Computed values

Calculations on PtPd2Cu9 (I4/mmm) (I4/mmm order with 67% unlike pairs) with MACE-MPA-0 (machine-learned potential) yield a bulk modulus K of 147 GPa.
Calculations on tetragonal CaAu4Hg2 (No. 139) with DFT (r2SCAN) yield a density of states within about 0.2 eV of the Fermi energy of 0.254 states/eV per atom.
With hybrid DFT (HSE06), we obtain for trigonal Gd2CN2O2 (No. 164) (biaxially strained by +1.6% in the (0001) plane) a calculated bandgap energy of 4.88 eV.
Calculations on TaMo2 (Fd-3m) with WC yield a density of states within about 0.2 eV of the Fermi energy of 1.083 states/eV per atom.
Calculations on orthorhombic MgNi2O5 (No. 63) (FM state) with DFT (r2SCAN) yield an average volume per atom of 12.7 Å^3/atom.
With mBEEF, we obtain for CuTi2Sb3 (P-4m2) (+5.4% shear strain between [100] and [001]) a calculated bandgap energy of 0.00 eV.
Calculations on rhombohedral In6AlSb7 (No. 160) (+0.75% uniaxial deformation along [1-100]) with DFT (r2SCAN) yield a strain energy per atom of 0.377 meV atom⁻¹ and a stress along the uniaxial loading direction (positive for tension) of 0.476 GPa.
Calculations on triclinic ZnCdGe2As4 (No. 1) with DFT (PBEsol) yield a heat of formation of -0.08 eV per atom.
Calculations on monoclinic AuCl3 (No. 14) with DFT (LDA) yield a calculated smallest direct gap of 0.997 eV.
Calculations on orthorhombic NbIr2Co (No. 40) (cell parameters taken from WIr2Co) with DFT (r2SCAN) yield a nearest-neighbor distance averaged over all atoms of 2.597 Å and a ⟨dNN⟩ (Nb site, 12-fold coordination) of 2.688 Å.
With HSE06+D3(BJ), we obtain for C10Cl8 (P21/c) a calculated smallest direct gap of 2.966 eV.
Calculations on tetragonal TaZnAl2 (No. 123) with SevenNet-l3i5 (machine-learned potential) yield a heat of formation of -0.25 eV per atom.
Calculations on Ti5W4Ir (P4/mmm) with WC yield a density of states within about 0.2 eV of the Fermi energy of 1.219 states/eV per atom.
With GAM, we obtain for orthorhombic Hg5SnSe5Te (No. 25) a calculated bandgap energy of 0.00 eV.
Calculations on hexagonal Hf5Sb4 (No. 193) with MACE-MPA-0 (machine-learned potential) yield a bulk modulus K of 115 GPa.
Calculations on hexagonal TaMoC2 (No. 187) (strained +4.5% in shear between [0001] and [11-20]) with MN15-L yield a calculated bandgap energy of 0.00 eV.
With DFT (PBEsol), we obtain for trigonal MgHfN2 (No. 156) a G_Hill of 66.70 GPa, a Hill-averaged Young's modulus of 178.5 GPa, a second-order elastic constant C11 of 357.3 GPa, a second-order elastic constant C12 of 125.6 GPa and a second-order elastic constant C13 of 79.51 GPa.
Calculations on beta-Sn (I41/amd) with AM05 yield a density of states within about 0.2 eV of the Fermi energy of 0.483 states/eV per atom and a mean Fermi velocity ⟨vF⟩ of 12.59 10⁵ m/s.
Calculations on In3B4N4P3 (R3m) with rev-vdW-DF2 yield a heat of formation of 0.11 eV per atom.
With PBEsol+SOC, we obtain for cubic HfPo (No. 216) a heat of formation of 0.83 eV per atom.
Calculations on Li4Sr4As3P (Pm) (at 2 GPa) with DFT (PBEsol) yield an electron effective mass of 0.52 m_0.
With DFT (r2SCAN), we obtain for ε-Fe2N-type W2C an average volume per atom of 12.5 Å^3/atom.
With r2SCAN+D3(BJ), we obtain for monoclinic Mo3PtS7Te (No. 6) (+2.4% uniaxial deformation along [100]) an a of 5.785 Å, a lattice parameter b of 3.296 Å, a lattice parameter c of 12.70 Å, a mass per unit volume of 5.753 g/cc, a nearest-neighbor distance averaged over all atoms of 2.409 Å and a minimum distance from Te to its nearest neighbors of 2.716 Å.
Calculations on w-InN (biaxially strained by +0.75% in the (0001) plane) with DFT (PBEsol) (remark: without LO-TO splitting) yield a highest phonon wavenumber at q = 0 (without LO–TO splitting) of 553 cm⁻¹. When InN (F-43m) is measured, the highest zone-centre phonon is 457 cm⁻¹ (film, Raman scattering).
With hybrid DFT (HSE06), we obtain for delta-VN (under 4 GPa pressure) a density of states within about 0.2 eV of the Fermi energy of 0.600 states/eV per atom and a mean Fermi velocity ⟨vF⟩ of 6.258 10⁵ m/s.
Calculations on As2S7 (P-1) with HSE06+D3(BJ) yield a calculated smallest direct gap of 2.127 eV.
Calculations on cubic perovskite TlMnF3 with LDA+U yield a magnetic moment per atom of 0.00 μB/atom.
With DFT (PBEsol), we obtain for cubic LiNbCoAl (No. 216) an electron effective mass of 0.27 m_0.
With hybrid DFT (HSE06), we obtain for tetragonal InBiSb2O8 (No. 82) a mass per unit volume of 7.619 g/cc, a nearest-neighbor distance averaged over all atoms of 1.970 Å, an a of 5.195 Å, a lattice parameter c of 11.23 Å and a ⟨dNN⟩ (Sb site, 4-fold coordination) of 1.904 Å.
With rev-vdW-DF2, we obtain for dry ice (CO2) (under 2 GPa pressure) (remark: doubtful) a hole effective mass (harmonic mean over directions) of 3.688 m_0.
Calculations on orthorhombic Mg2Zn2S3Te (No. 47) with DFT (PBEsol) yield a density of states within about 0.2 eV of the Fermi energy of 0.099 states/eV per atom.
With MACE-MPA-0 (machine-learned potential), we obtain for orthorhombic VFeRhPt (No. 47) a bulk modulus K of 225 GPa.